First-principles data

Calculations on rhombohedral Bi2ZnCl4 in No. 167 with r2SCAN+rVV10 yield a mean atomic volume of 29.9 A^3/atom.
Calculations on trigonal Sr3AlZrTaO9 in No. 156 with r2SCAN yield a mean atomic volume of 12.6 A^3/atom.
Calculations on beta-YF3 with r2SCAN+rVV10 yield a mean atomic volume of 11.8 A^3/atom. When it is measured, the volume is 11.95 Å³/atom (diffraction).
Calculations on orthorhombic CaSnN2 in No. 33 with HSE06 yield a mean atomic volume of 16.4 A^3/atom.